DFT results

[DFT (PBEsol)] Cd5Se2Te3 (Cm), neutral selenium antisite on the tellurium site (SeTe) (site 2 of 3), 30-atom cell: calculated largest Eg near the Fermi energy = 0.412 eV, calculated ε(lowest unoccupied) − ε(highest occupied) = 0.412 eV; vs measured: undoped CdSe0.4Te0.6 (alloy): band gap 1.32 eV (minimum of gap versus composition)
[DFT (r2SCAN)] Ge3Hf3N8 (P-6), bismuth atom occupying a germanium lattice site (BiGe), 1 in 6: calculated largest Eg near the Fermi energy = 0.432 eV, calculated ε(lowest unoccupied) − ε(highest occupied) = 0.000 eV
[DFT (PBE)] ZnBeSe2 (P3m1), neutral vacancy on the beryllium sublattice (VBe), 36-atom cell (remark: doubtful: the moment doesn't fit the electron count, so bands are partly filled on this k-mesh): calculated largest Eg near the Fermi energy = 2.075 eV, calculated ε(lowest unoccupied) − ε(highest occupied) = 0.000 eV
[HSE06@PBE] HfO2 (P42/nmc), neutral Hf interstitial, under -3% of biaxial strain in the (001) plane, 24-atom cell: calculated largest Eg near the Fermi energy = 2.798 eV, calculated ε(lowest unoccupied) − ε(highest occupied) = 1.462 eV; vs measured: HfO2 (phase not stated): band gap 6.0 eV (gate dielectric)
[DFT (PBEsol)] ZrHf3O8 (Pmm2), nitrogen atom occupying an oxygen lattice site (NO) (site 2 of 6), 12.5% N (remark: doubtful: the moment doesn't fit the electron count, so bands are partly filled on this k-mesh): calculated largest Eg near the Fermi energy = 2.883 eV, calculated ε(lowest unoccupied) − ε(highest occupied) = 0.000 eV
[DFT (PBEsol)] ScGa2AlN4 (P-42m), Si substituting for Al, 1 in 4: calculated largest Eg near the Fermi energy = 2.468 eV, calculated ε(lowest unoccupied) − ε(highest occupied) = 0.000 eV
[DFT (PBEsol)] Zn4CdTe5 (Cm), neutral cadmium antisite on the zinc site (CdZn) (site 3 of 4), 30-atom cell: calculated largest Eg near the Fermi energy = 0.914 eV, calculated ε(lowest unoccupied) − ε(highest occupied) = 0.914 eV
[PBE+D3(BJ)] Bi2Sb2S3Se3 (Cm): calculated largest Eg near the Fermi energy = 0.312 eV, calculated ε(lowest unoccupied) − ε(highest occupied) = 0.312 eV
[vdW-DF-C09] MoW3Se8 (Pmm2): calculated largest Eg near the Fermi energy = 0.801 eV, calculated ε(lowest unoccupied) − ε(highest occupied) = 0.801 eV
[AM05] Bi2YO4Cl (P4/mmm), cadmium atom occupying a bismuth lattice site (CdBi), 25% Cd: calculated largest Eg near the Fermi energy = 1.630 eV, calculated ε(lowest unoccupied) − ε(highest occupied) = 0.000 eV; vs measured: undoped Bi2YO4Cl (P4/mmm): band gap 2.5 eV (powder, diffuse reflectance)
[PBEsol+D3] CuNa4KSb2 (R-3m): calculated largest Eg near the Fermi energy = 0.617 eV, calculated ε(lowest unoccupied) − ε(highest occupied) = 0.617 eV
[DFT (LDA)] VTl3Se4 (I-43m), phosphorus atom occupying a selenium lattice site (P_{Se}), 1 in 16: calculated largest Eg near the Fermi energy = 1.148 eV, calculated ε(lowest unoccupied) − ε(highest occupied) = 0.000 eV
[MS2] willemite-II silicon nitride (I-43d): calculated largest Eg near the Fermi energy = 4.496 eV, calculated ε(lowest unoccupied) − ε(highest occupied) = 4.496 eV; vs measured: Si3N4 (amorphous): band gap 5.0 eV (approximate value)
[DFT (PBEsol)] Ti2Ba3O7 (Fmm2), nitrogen atom occupying an oxygen lattice site (NO) (site 3 of 3), 1 in 14 (remark: doubtful): calculated largest Eg near the Fermi energy = 1.057 eV
[HSE06@PBE] B1 lead selenide, germanium atom occupying a lead lattice site (GePb), 1 in 16: calculated largest Eg near the Fermi energy = 0.699 eV, calculated ε(lowest unoccupied) − ε(highest occupied) = 0.699 eV; vs measured: undoped PbSe (Fm-3m): band gap 0.26 eV (295 K, optical absorption edge)
[PBE0@PBE] WSSe (P-6m2), neutral selenium antisite on the sulfur site (SeS), 24-atom cell: calculated largest Eg near the Fermi energy = 1.969 eV, calculated ε(lowest unoccupied) − ε(highest occupied) = 1.969 eV; vs measured: WSSe (P3m1): optical gap 1.84 eV (film, 1 layer, photoluminescence band centre)
[DFT (PBEsol)] SnSiO4 (P2), Cl substituting for O (site 2 of 6), 8.33% Cl: calculated largest Eg near the Fermi energy = 1.716 eV, calculated ε(lowest unoccupied) − ε(highest occupied) = 0.000 eV
[mBJ] SiGe (Cm): calculated largest Eg near the Fermi energy = 1.075 eV, calculated ε(lowest unoccupied) − ε(highest occupied) = 1.075 eV; vs measured: Si0.5Ge0.5 (alloy, amorphous): optical gap 1.43 eV (film, hydrogenated a-Si,Ge:H, about 50 at.% Ge, magnetron sputtered, Tauc plot)
[DFT (r2SCAN)] Ge3SiO8 (R-3), aluminum atom occupying a germanium lattice site (AlGe), 1 in 6: calculated largest Eg near the Fermi energy = 2.668 eV, calculated ε(lowest unoccupied) − ε(highest occupied) = 0.000 eV
[HSE06+D3(BJ)-ATM] hexagonal lanthanum oxide (P-3m1), strontium atom occupying a lanthanum lattice site (SrLa), 16.7% Sr: calculated largest Eg near the Fermi energy = 5.166 eV, calculated ε(lowest unoccupied) − ε(highest occupied) = 0.000 eV, total spin moment per cell = 1 Bohr magnetons, highest spin moment of any atom = 0.208 Bohr magnetons; vs measured: undoped La2O3 (P-3m1): band gap 6.0 eV (approximate)
[RPBE] SnZrBa2O6 (Fm-3m), chlorine atom occupying an oxygen lattice site (ClO), 1 in 24: calculated largest Eg near the Fermi energy = 2.861 eV, calculated ε(lowest unoccupied) − ε(highest occupied) = 0.000 eV; vs measured: undoped BaZr0.5Sn0.5O3 (alloy, Pm-3m): band gap 4.2 eV (UV-vis diffuse reflectance at room temperature)
[HSE06@PBE] NaNO2 (Imm2) (remark: doubtful): calculated largest Eg near the Fermi energy = 4.347 eV; vs measured: optical gap 3.14 eV (single crystal, 298 K, approximate, optical absorption edge)
[DFT (PBEsol)] Al3GaO6 (R3), neutral vacancy on the oxygen sublattice (VO) (site 1 of 2), 40-atom cell: calculated largest Eg near the Fermi energy = 3.439 eV, calculated ε(lowest unoccupied) − ε(highest occupied) = 3.439 eV; vs measured: Al3GaO6 (alloy, R-3c): band gap 7.88 eV (film, XPS energy-loss onset)
[PBE+D3(BJ)] AlGaN2 (Cm), neutral vacancy on the nitrogen sublattice (VN) (site 5 of 6), 36-atom cell: calculated largest Eg near the Fermi energy = 2.367 eV, calculated ε(lowest unoccupied) − ε(highest occupied) = 0.000 eV
[DFT (PBE)] cubic aluminum fluoride: calculated largest Eg near the Fermi energy = 7.724 eV, calculated ε(lowest unoccupied) − ε(highest occupied) = 7.724 eV; vs measured: AlF3 (R-3c): band gap 11.0 eV (approximate value)
[HSE03] TaK2SbO6 (Fm-3m), nitrogen atom occupying an oxygen lattice site (NO), 1 in 24: calculated largest Eg near the Fermi energy = 2.635 eV, calculated ε(lowest unoccupied) − ε(highest occupied) = 0.000 eV, total spin moment per cell = 1 Bohr magnetons, highest spin moment of any atom = 0.625 Bohr magnetons
[DFT (PBEsol)] AlInSb2 (P-4m2), under -2.25% of biaxial strain in the (001) plane: calculated largest Eg near the Fermi energy = 0.528 eV, calculated ε(lowest unoccupied) − ε(highest occupied) = 0.528 eV
[DFT (LDA)] BaSrTi2O6 (P4mm), neutral Ti vacancy (6-fold site), 40-atom cell (remark: doubtful: the moment doesn't fit the electron count, so bands are partly filled on this k-mesh): calculated largest Eg near the Fermi energy = 1.724 eV, calculated ε(lowest unoccupied) − ε(highest occupied) = 0.000 eV; vs measured: Ba0.5Sr0.5TiO3 (alloy, Pm-3m): optical gap 3.96 eV (film)
[DFT (r2SCAN)] NbPb2ScO6 (Amm2), neutral vacancy on the lead sublattice (VPb), 30-atom cell: calculated largest Eg near the Fermi energy = 3.065 eV, calculated ε(lowest unoccupied) − ε(highest occupied) = 0.000 eV; vs measured: undoped NbPb2ScO6 (alloy, Pm-3m): band gap 3.2 eV (optical absorption edge)
[HSE06@PBE] SnSi3O8 (Immm): calculated largest Eg near the Fermi energy = 5.752 eV, calculated ε(lowest unoccupied) − ε(highest occupied) = 5.752 eV
[hybrid DFT (HSE06)] ZnMg3Si4N8 (P1), neutral vacancy on the nitrogen sublattice (VN) (site 4 of 8), 32-atom cell: calculated largest Eg near the Fermi energy = 1.853 eV, calculated ε(lowest unoccupied) − ε(highest occupied) = 1.354 eV, total spin moment per cell = 1 Bohr magnetons, highest spin moment of any atom = 0.068 Bohr magnetons
[revTPSS] AlFeBi2O6 (R3): calculated largest Eg near the Fermi energy = 1.114 eV, calculated ε(lowest unoccupied) − ε(highest occupied) = 1.114 eV